DFT results

Q: What does HSE give for trigonal ruthenium sesquisilicide in P-3m1?
A: The density of states within about 0.2 eV of the Fermi level is 0.436 states/eV per atom.

Measurements on unstrained BaMn2Sb2 (tetragonal ThCr2Si2-type, I4/mmm) find an ordered moment of 3.83 μB (single crystal, for Mn, 6 K, single-crystal neutron diffraction).
Task: estimate the GGA-PBEsol result for tetragonal BaMn2Sb2 in I4/mmm (+3% uniaxial strain along [100]) (remark: not the ground state).
Answer: density of states within about 0.2 eV of the Fermi level 0.877 states/eV per atom, spin polarisation near the Fermi level -44.38 %, largest spin moment on one atom 3.489 μB, energy relative to the unstrained cell 3.834 meV/atom and uniaxial stress, positive in tension 1.732 GPa